Calculated properties

formula & symmetry & system & method & calculated band gap [eV] & experiment \\
\hline
KCsH$_{2}$S$_{2}$ & Pm & +2% equibiaxial strain in (100) & HISS & 4.54 & - \\
Si2I & R-3m & - & DD-r2SCANH & 1.27 & - \\
Ta3Pd2Zn & P4mm & on the lattice of Zr3Pd2Zn & optB86b-vdW & 0.00 & - \\
SnGaAlI$_{6}$ & R3 & -0.5% axial strain in the [1$\bar{1}$00] direction & r2SCAN+D3(BJ) & 2.46 & - \\
PtSrAs & P6$_{3}$/mmc & - & HSE06 & 0.00 & band gap = 0 eV (a metal, no gap) \\
VInO$_{4}$ & P2/c & in the InTaO$_{4}$ lattice & evGW0@r2SCAN & 3.14 & - \\
GaAl$_{2}$Mo$_{3}$Sb$_{3}$ & Fmm2 & - & HSE06 & 0.00 & - \\
W$_{2}$VN$_{3}$ & Cm & - & r2SCAN & 0.00 & - \\